DFT results

* Pd5Ti3 [P4/mmm]: LDA density of electronic states g(E) within roughly 0.4 eV on either side of the Fermi level 0.816 states/eV per atom
* LiO6Pb2Tl [R3], substitutional Sc on the Pb site (site 2 of 2), 1 in 8: HSE (remark: doubtful: it includes the strain energy of another functional's geometry) ΔE_sub -5.12 eV
* Ge2MnNiY [I-4m2], (100) facet, 8.0 Å film: GGA-PBEsol magnetic moment 0.55 μB/atom
* FeMnSi2Y [I-4m2]: GGA-PBEsol lattice parameter along the a axis 3.845 Å, c lattice constant 10.05 Å, density 5.721 g/cm³, mean nearest-neighbour distance 2.442 Å, minimum interatomic distance 2.306 Å
* Ga2HfZr [I41md], (110) facet, 6.8 Å film: GGA-PBEsol mean nearest-neighbour distance 2.633 Å, separation of the film's two opposite outermost atomic planes 5.523 Å, minimum interatomic distance 2.491 Å
* MgAl11N8As4 [Cm], close pair: GGA-PBEsol density of electronic states g(E) within roughly 0.4 eV on either side of the Fermi level 0.128 states/eV per atom, E_int of the pair (< 0 for attraction) 0.609 eV
* Br4InK3 [I4/mmm], neutral Br vacancy (next to 1 In and 5 K), 32-atom cell: DD-PBE0 calculated electronic gap between occupied and empty levels 2.022 eV, net magnetic moment of the simulation cell (spin only) 1 Bohr magnetons, largest local magnetic moment (spin contribution) 0.252 Bohr magnetons
* Al2CuPt [Fm-3m], neutral Pt vacancy, 32-atom cell: r²SCAN average outward movement of the atoms coordinating the defect site -0.075 Å, max. displacement of host atoms 0.075 Å
* Ni4YZn8 [C2/m], neutral interstitial N atom, 26-atom cell: r²SCAN+rVV10 density of electronic states g(E) within roughly 0.4 eV on either side of the Fermi level 0.411 states/eV per atom
* Ga2STe, substitutional Zn on the Ga site (next to 1 Ga, 1 S and 2 Te) in a sheet, 1 in 16: r²SCAN+D4 (remark: doubtful) CBM depth below vacuum 5.26 eV
* Fe10GaAl5 [C2], neutral Fe-on-Al antisite (next to 10 Fe), 32-atom cell: r²SCAN (remark: doubtful: the cells may differ in a second way, such as a distortion that only some of them made, so their differences needn't come from the stated change) density of electronic states g(E) within roughly 0.4 eV on either side of the Fermi level 0.515 states/eV per atom, electron spin polarization in an energy window around EF -45.08 %, net magnetic moment of the simulation cell (spin only) 51.5 Bohr magnetons, largest local magnetic moment (spin contribution) 2.909 Bohr magnetons
* Na2ZnPH [P21/m]: GGA-PBEsol (remark: doubtful) mh* (harmonic average over directions) 0.440 m0
* CaGePt [P31m], neutral Pt self-interstitial, 27-atom cell, from the pure elements: GGA-PBEsol formation energy 1.14 eV
* Co3PdNi3 [I4mm], (100) surface, 6.3 Å film: WC (remark: doubtful: it includes the strain energy of another functional's geometry) γ_surf 2.76 J/m^2
* MgHfSn2 [R-3m]: GGA-PBEsol cell volume per atom 22.3 Å3/atom
* AgTi3 [P4/nmm], (100) facet, 4.3 Å film: PET-OMAD-S (machine-learned potential) (remark: doubtful: the cell's symmetry or starting geometry may have kept it from a lower structure) γ_surf 1.94 J/m^2
* Ti4N4SO [Cm]: r²SCAN static dielectric constant κ 12.6
* ramsdellite TiO2 [Pnma]: vdW-DF-cx cell volume per atom 11.2 Å3/atom [lab value: volume = 11.43 Å³/atom (diffraction)]
* SbScSe3 [P21/m], 2D sheet, 1 layer: HISS calculated band gap Eg 1.50 eV
* AgInSe2 [R3m], (11-20) facet, 4.3 Å film: vdW-DF-C09 CBM depth below vacuum 3.87 eV
* LiLa2FeO6 [R-3], S substituting for O, 8.33% S: r²SCAN+rVV10 (remark: not the ground state) net magnetic moment of the simulation cell (spin only) 6 Bohr magnetons, largest local magnetic moment (spin contribution) 2.472 Bohr magnetons
* SiTaTi, (100) thin film, about 11 Å thick (on the ordered crystal's own axes), with Nb for the outermost Ti: GGA-PBEsol mean nearest-neighbour distance 2.584 Å, thickness excluding van der Waals radii 9.351 Å, first-neighbor distance from a substitutional site to the film's host atoms 2.618 Å
* rock-salt SrO [Fm-3m]: DD-r²SCANH calculated maximum bandgap in the neighbourhood of the Fermi energy 5.866 eV, calculated electronic gap between occupied and empty levels 5.866 eV [lab value: band gap = 5.7 eV]
* Pt5RhY2 [Pbam]: LDA density of electronic states g(E) within roughly 0.4 eV on either side of the Fermi level 0.798 states/eV per atom
* G-phase Al12Mn, substitutional Tl on the Al site, 8.33% Tl: vdW-DF-cx density of electronic states g(E) within roughly 0.4 eV on either side of the Fermi level 0.325 states/eV per atom
* CGe3Si4 [P3m1], (11-20) facet, 9.2 Å film: MACE-MPA-0 (machine-learned potential) γ_surf 0.54 J/m^2
* CoSc3Zn2 [P4/mmm], (110) facet, 9.0 Å film: HISS density of electronic states g(E) within roughly 0.2 eV on either side of the Fermi level 0.394 states/eV per atom, electron spin polarization in an energy window around EF 16.14 %, largest local magnetic moment (spin contribution) 1.729 Bohr magnetons
* Ge2Sn3 [R3m]: r²SCAN cell volume per atom 30.1 Å3/atom
* Sr3HfAl2O9 [P-3m1], neutral Sr vacancy (site 2 of 2), 45-atom cell: HSE density of electronic states g(E) within roughly 0.4 eV on either side of the Fermi level 0.455 states/eV per atom
* Al2CuPd [Fm-3m], substitutional Ni on the Pd site, 1 in 8: MACE-MPA-0 (machine-learned potential) ΔE_sub 0.46 eV
* GaIn3N6Sc2 [C2/m], neutral Ga antisite on the Sc site, 36-atom cell, from the pure elements: GGA-PBEsol formation energy 3.72 eV
* Ag3CuPd12 [P4/mmm], neutral Ag vacancy (site 2 of 2), 32-atom cell: r²SCAN average outward movement of the atoms coordinating the defect site -0.053 Å, max. displacement of host atoms 0.087 Å